Within HSE06, orthorhombic Al1 Cd1 Cs1 Se3 [C222_1] is found to have a calculated least direct gap of 3.26 eV. Within r2SCAN, trigonal H8 Mg2 Mn1 Sr1 [P-3m1] is found to have a density of 2.82 g/cm³, an energy above competing phases of -17 meV/atom and a cohesive energy of 2.63 eV/atom. Within r2SCAN, Ta2O5 [C2/m] is found to have a volume of 14 Å³/atom. Experimentally, Ta2O5 (Pmmm) has a volume of 12.73 Å³/atom (diffraction). Within PBEsol, rhombohedral Lu1 O3 Tm1 [R32] is found to have a formation energy of -3.6 eV/atom.